Formula  Symmetry  Case  Method  Remark  B_0 [GPa]  lab value
BaTiS3  P3m1  -  optB88-vdW  -  62  BaTiS3 (P63/mmc): bulk modulus = 55.4 GPa (powder, synchrotron XRD in a diamond anvil cell)
NbMo  Cmmm  -  PBE  -  215  -
Al₃PAsBi  Imm2  -  MACE-MPA-0 (machine-learned potential)  -  66  -
GaNbO₄  Pmc2₁  -  SevenNet-0 (machine-learned potential)  -  35  -
CoTi  Pm3̄m  -  PBE  -  168  bulk modulus = 154 GPa
ordered Ge₀.₂₅Si₀.₇₅  P3m1  -  GFN1-xTB (tight binding)  -  81  -
Zn₃SeTe₂  Imm2  -  Stillinger-Weber (force field)  -  69  -
wurtzite InAs  P6₃mc  -  PBEsol+D3(BJ)  -  62  InAs (phase not stated): bulk modulus = 57.9 GPa (293 K, from single-crystal elastic constants)
La2ScYO6  P21/c  -  MACE-MPA-0 (machine-learned potential)  -  146  -
PdZnP₄  Pc  -  PET-MAD-S 1.6 (machine-learned potential)  -  96  -
AlWCo6  P4/mmm  -  PET-OMat-S (machine-learned potential)  -  193  -
MnTe2  Pa-3  -  PET-OMat-S (machine-learned potential)  -  63  bulk modulus = 32.4 GPa (pyrite)
TaAs  P-62m  -  PBEsol  -  144  -
CdSnAs₂  R3̄m  -  PBEsol  -  73  -
GdSc₃O₆  Cm  -  MACE-MPA-0 (machine-learned potential)  -  111  -
InAl₂N₂As  Imm2  -  PET-OMAD-S (machine-learned potential)  -  120  -
PtPdGeSi  Pm  -  SevenNet-l3i5 (machine-learned potential)  -  141  -
Al₃PAsSb  Cm  -  PBE+D4  -  70  -
Ag₂Y  Fd3̄m  -  LDA  -  99  -
Ti₃Hf₂C₂N₃  Imm2  -  MACE-MPA-0 (machine-learned potential)  -  274  -
ordered In₀.₈₇₅Al₀.₁₂₅N  Cm  -  MACE-MPA-0+D3(BJ) (machine-learned potential)  -  130  -
Ru₃Co₂Ni  P4/mmm  -  SevenNet-l3i5 (machine-learned potential)  -  225  -
6H-ZnS  P63mc  started as P63mc (form 2)  SevenNet-l3i5+D3(BJ) (machine-learned potential)  -  76  ZnS (β, F-43m): bulk modulus = 76.6 GPa
GeSn  Fm-3m  -  CHGNet 0.3.0 (machine-learned potential)  -  58  -
ordered AlP₀.₂₅As₀.₇₅  R3m  -  LDA  -  78  -
half-Heusler VRuSb  -  -  r2SCAN+SOC  -  176  -
ScSbSTe₂  R3m  on the lattice of InSbSTe2  PBE+D3(BJ)  -  34  -
RuCo₈Ni  P3m1  -  PET-OMat-S (machine-learned potential)  -  178  -
Nb₂GeAs  P6₃/mmc  -  MACE-MPA-0 (machine-learned potential)  doubtful: it relaxed to a cell whose proportions differ from the given one's by over 8%  141  -
ordered Mg₀.₅Zn₀.₅F₂  Cmmm  -  PET-MAD-S 1.6 (machine-learned potential)  -  106  -
Pt6GaBi  P4/mmm  -  PET-OMAD-S (machine-learned potential)  -  197  -
rock-salt InN  -  on the lattice of ScN  LDA  -  340  unstrained InN (Fm-3m): bulk modulus = 170 GPa